Computed values

A neutral boron-site vacancy in SrAl$_2$B$_2$O$_7$ in R32 (supercell of 36 atoms) was studied in revTPSS, where its calculated largest spacing between adjacent energy levels near the Fermi level equals 3.576 eV and its calculated energy gap between occupied and unoccupied states equals 0.669 eV. Within optB86b-vdW, ZrHf2N4 in R3m is found to have a calculated largest spacing between adjacent energy levels near the Fermi level of 0.761 eV and a calculated energy gap between occupied and unoccupied states of 0.761 eV. Within HSE03, chromium substituting for molybdenum (next to 2 S and 4 Se) in MoSSe in Cm (1-in-8 replacement) (remark: doubtful) is found to have a calculated largest spacing between adjacent energy levels near the Fermi level of 1.040 eV and a calculated energy gap between occupied and unoccupied states of 1.040 eV. As measured, MoSSe (P3m1) has an optical gap of 1.78 eV (film, 1 layer, 0 K, photoluminescence of the neutral exciton). Within HSE06@PBE, fluorine substituting for oxygen (site 3 of 4) in ordered Mg$_{0.5}$Zn$_{0.5}$WO$_4$ in P2 (1-in-16 replacement) is found to have a calculated largest spacing between adjacent energy levels near the Fermi level of 3.423 eV, a calculated energy gap between occupied and unoccupied states of 1.410 eV, a net spin magnetisation per cell of 1 μB and a maximum site-projected spin moment of 0.612 μB. Tellurium substituting for selenium in ordered InSe$_{0.5}$S$_{0.5}$ in P$\bar{6}$m2 (1-in-8 replacement) was studied in HSE06@PBE, where its calculated largest spacing between adjacent energy levels near the Fermi level equals 1.046 eV and its calculated energy gap between occupied and unoccupied states equals 1.046 eV. Within PBE+D3(BJ), a neutral tellurium antisite on the selenium site (site 1 of 2) in ordered InTe$_{0.25}$Se$_{0.5}$S$_{0.25}$ in P3m1 (supercell of 32 atoms) is found to have a calculated largest spacing between adjacent energy levels near the Fermi level of 0.302 eV and a calculated energy gap between occupied and unoccupied states of 0.302 eV. Within SCAN, gallium(III) phosphide in I$\bar{4}$m2 ((001) biaxial strain, ε$_∥$ = +2.4%) is found to have a calculated largest spacing between adjacent energy levels near the Fermi level of 1.602 eV and a calculated energy gap between occupied and unoccupied states of 1.602 eV. In experiments on GaP (phase not stated), the band gap is 2.26 eV (indirect, p-type). Iodine substituting for sulfur (site 2 of 2) in ordered MoS$_{0.5}$Se$_{1.5}$ in P3m1 (1-in-6 replacement) was studied in PBE+D3(BJ), where its calculated largest spacing between adjacent energy levels near the Fermi level equals 0.457 eV and its calculated energy gap between occupied and unoccupied states equals 0.000 eV.